First-principles data

compound, symmetry, system, method, remark, result, measured
hexagonal tungsten mononitride, P-6m2, +1.5% [0001]/[1-100] shear strain, WC, -, density of states within about 0.2 eV of the Fermi energy 0.508 states/eV per atom; avg. Fermi velocity v_F 7.151 10⁵ m/s, -
tetragonal Ta3MnRh4, I4/mmm, -, r2SCAN meta-GGA, -, average volume per atom 15 Å³/atom, -
trigonal MgCd3S3Se, P3m1, (0001) in-plane biaxial strain of +2.4%, AM05, -, strain energy E_s 7.881 meV atom⁻¹; average in-plane stress (σ_xx + σ_yy)/2 (tensile > 0) 2.075 GPa, -
monoclinic Y2H2SeS3, Pm, -, r2SCAN+D3(BJ), -, min. optical phonon freq. at Γ (imag. as negative) 63.35 cm^-1, -
orthorhombic SrMn2NAs, Cmcm, in the unit cell of CaMn2NAs, SevenNet-l3i5 (machine-learned potential), -, min. optical phonon freq. at Γ (imag. as negative) 70.25 cm^-1, -
orthorhombic Hf2AlSi2, Immm, "+1.6% (010) biaxial strain, out-of-plane dimension fixed", r2SCAN meta-GGA, without LO-TO splitting, highest optical phonon frequency at Γ 439 cm^-1, -
hexagonal InGaSSe, P6_3mc, -, MACE-MPA-0+D3(BJ) (machine-learned potential), -, shear modulus (VRH average) 16.48 GPa; VRH-averaged elastic modulus E 41.48 GPa; elastic stiffness constant C11 72.93 GPa; elastic stiffness constant C12 28.34 GPa; elastic stiffness constant C13 9.06 GPa; elastic stiffness constant C33 39.11 GPa, -
tetragonal Ti2TaIn, P4/mmm, -, GGA-PBEsol, -, resistivity ρ at 300 K 33 μΩ-cm, -
hexagonal Zr3PdAl3Si2, P-62m, -, r2SCAN meta-GGA, -, average volume per atom 17 Å³/atom, -
trigonal GeSn6C, P3m1, -, r2SCAN meta-GGA, without LO-TO splitting, highest optical phonon frequency at Γ 517 cm^-1, -
tetragonal CuPS3, P4_2/mnm, -, DD-r2SCANH, -, theoretical energy band gap 2.4 eV, "band gap 2.2 eV (298 K, UV-vis diffuse reflectance)"
hexagonal Ti2S, P6_3/mmc, in the unit cell of Hf2S, r2SCAN meta-GGA, -, density of states within about 0.2 eV of the Fermi energy 0.938 states/eV per atom, -
tetragonal HfZrIn, P4/nmm, -, MACE-MPA-0 (machine-learned potential), -, elastic stiffness constant C44 15.90 GPa; Poisson's ratio from the Hill-averaged bulk and shear moduli 0.367; longitudinal sound speed in the polycrystalline material 3.812 km s⁻¹; aggregate shear-wave velocity V_S 1.746 km s⁻¹; Debye temperature from elastic constants 205.1 K, -
triclinic As4O2SeS3, P1, -, r2SCAN+D3(BJ), doubtful: the cell and its end members may not have kept one structure, mixing energy relative to As2OS2 and As2OSe2 in the P1 structure 5.157 meV atom⁻¹, -
NaLi2YAs2, P-3m1, -, GGA-PBEsol, doubtful: the gap is so narrow that the bands may be inverted, conduction-band effective mass 0.41 m0, -
GaAsSSe3, P1, -, r2SCAN0, -, average volume per atom 27 Å³/atom, -
monoclinic LiAg3Ge2O6, P2_1, -, r2SCAN+D3(BJ), -, average volume per atom 13 Å³/atom, -
wurtzite magnesium telluride, -, [11-20] axis strained uniaxially by -2%, BLYP, -, average volume per atom 36 Å³/atom, unstrained MgTe (P63mc): volume 33.00 Å³/atom (diffraction)
WMoSi4C6, P3m1, -, TM, -, theoretical energy band gap 0.0 eV, -
monoclinic Ag2AuGaF6, C2/m, -, DFT-LDA, -, theoretical minimum vertical band gap 1.228 eV, -
monoclinic Ti2MoZr6N3, C2/m, [010] axis strained uniaxially by -1%, PET-MAD-S 1.6 (machine-learned potential), -, average volume per atom 17 Å³/atom, -
orthorhombic TiGeSi, Imm2, -, MACE-MPA-0 (machine-learned potential), doubtful: it relaxed to a cell whose proportions differ from the given one's by over 8%, heat of formation -0.3 eV atom⁻¹, -
orthorhombic ScGaAlN3, Imm2, "uniaxial strain ∥ [010]: +1.5%, transverse dimensions constant", r2SCAN meta-GGA, -, strain energy E_s 2.141 meV atom⁻¹; uniaxial stress (tension positive) 4.873 GPa, -
orthorhombic InB4N5, Imm2, -, GGA-PBEsol, -, K_0 302 GPa, -